1. Cs3FeO3 (space group Amm2): r2SCAN+rVV10 E_f -1.52 eV atom⁻¹
2. LiSr2IrO6 (space group I4/m): r²SCAN density ρ 6.47 g/cm³, cohesion energy 4.95 eV atom⁻¹, total DOS at the Fermi energy 0.39 per eV per atom
3. WMnSi (space group Cmcm), double counting: fixed, kelvin: 600: PBEsol+DMFT at 600 K with a fixed double counting, paramagnetic DMFT gap in the paramagnetic phase 0.0 eV, m*/m_band (DMFT) 1.8, coefficient of the T-linear electronic heat capacity per formula unit in DMFT 14.8 mJ/(mol K²), largest long-lived local moment along one axis in paramagnetic DMFT 0.9 μ_B, largest equal-time local moment ⟨m_z²⟩^(1/2) from dynamical mean-field theory (DMFT) 2.09 μ_B
4. NiSe2 (space group P-3m1): r2SCAN+rVV10 calculated electronic band gap 0.00 eV
5. Pa2ZnAs4 (space group I-42d): HSE06 calculated smallest direct band-gap energy Eg,dir 0.39 eV
6. CaTiN2 (space group P2/c): r²SCAN volume per atom 11.7 A^3/atom; vs expt.: CaTiN2 (Pmmn): volume 13.41 Å³/atom (293 K, diffraction)
7. Li2WSe4 (space group I-42m): r²SCAN volume per atom 29.0 A^3/atom
8. cubic Laves phase NpIr2: r²SCAN volume per atom 18.1 A^3/atom; vs expt.: volume 17.64 Å³/atom (diffraction)
9. Ba2NiReO6 (space group Fm-3m): r2SCAN+U density ρ 7.81 g/cm³, energy above the lowest-energy combination of other phases 29 meV per atom, total DOS at the Fermi energy 0.49 per eV per atom
10. YAsOSe2 (space group P2/c): r²SCAN magnetic moment 0.00 μB/atom
11. BaMn2(PO4)2 (space group P-3): r²SCAN magnetic moment 0.00 μB/atom
12. Cr2VO6 (space group P2_1/c): r2SCAN+U E_f -2.24 eV atom⁻¹
13. MnCoAs (space group P4/nmm): r²SCAN density ρ 7.57 g/cm³, energy above the lowest-energy combination of other phases -34 meV per atom, cohesion energy 3.94 eV atom⁻¹, total DOS at the Fermi energy 0.47 per eV per atom
14. Co3Ni (space group P6_3/mmc): GGA-PBEsol volume per atom 10.4 A^3/atom
15. Ta2V3Os3 (space group C2), no spin: r²SCAN E_f -0.32 eV atom⁻¹
16. LuZrCo2Si6 (space group Amm2): a learned potential, quasi-harmonic to first order, on a structure that the potential relaxed and DFT didn't direction-averaged linear CTE at room temperature (MLIP) 8.0 10⁻⁶/K, average coefficient of linear thermal expansion between 300 and 1000 K from a machine-learned interatomic potential 8.9 10⁻⁶/K, average Grüneisen parameter at room temperature from a machine-learning potential 1.44, αV KT (300 K, ML potential) 3.37 MPa/K, MLIP-predicted coefficient of thermal expansion αa at room temperature 9.3 10⁻⁶/K, b-axis CTE at room temperature (ML potential) 8.7 10⁻⁶/K
17. La6OsInGe (space group Immm): r²SCAN magnetic moment 0.00 μB/atom
18. Tl2HgPdF6 (space group Fm-3m): r²SCAN E_f -1.68 eV atom⁻¹
19. GdIn4Te5 (space group I4/m): r2SCAN+rVV10 calculated electronic band gap 0.00 eV
20. Cs2CuTaS4 (space group Fddd): HSEsol magnetic moment 0.00 μB/atom
21. TiTaB4 (space group P6/mmm): GGA-PBE magnetic moment 0.00 μB/atom
22. monoclinic Li2MnO3: HSE06 Heyd–Scuseria–Ernzerhof (HSE06) energy gap Eg 4.20 eV; vs expt.: optical gap 2.03 eV (roughly, at an unstated temperature, from the optical absorption edge)
23. Cs2VBr6 (space group I4/mmm), u: 7.0, double counting: following, kelvin: 600: PBEsol+DMFT at 600 K with U = 7 eV, paramagnetic DMFT gap in the paramagnetic phase 0.0 eV, largest long-lived local moment along one axis in paramagnetic DMFT 1.1 μ_B, largest equal-time local moment ⟨m_z²⟩^(1/2) from dynamical mean-field theory (DMFT) 1.75 μ_B
24. LiAg2SbS3 (space group Cc), gap: HSE06, wavelength: 589, thickness: 500: r2SCAN+rVV10 with independent particles and HSE06's gap, at long wavelengths long-wavelength refractive index (IPA) 2.67, IPA birefringence Δn(0) in the static limit 0.163